First-principles data

At the AM05 level, inverse spinel triiron tetraoxide shows an atomic volume of 10.1 A^3/atom. As measured, it has a volume of 10.51 Å³/atom (14 K, diffraction).
According to r2SCAN0, L12 FePd3 in Pm-3m has an atomic volume of 14.3 A^3/atom.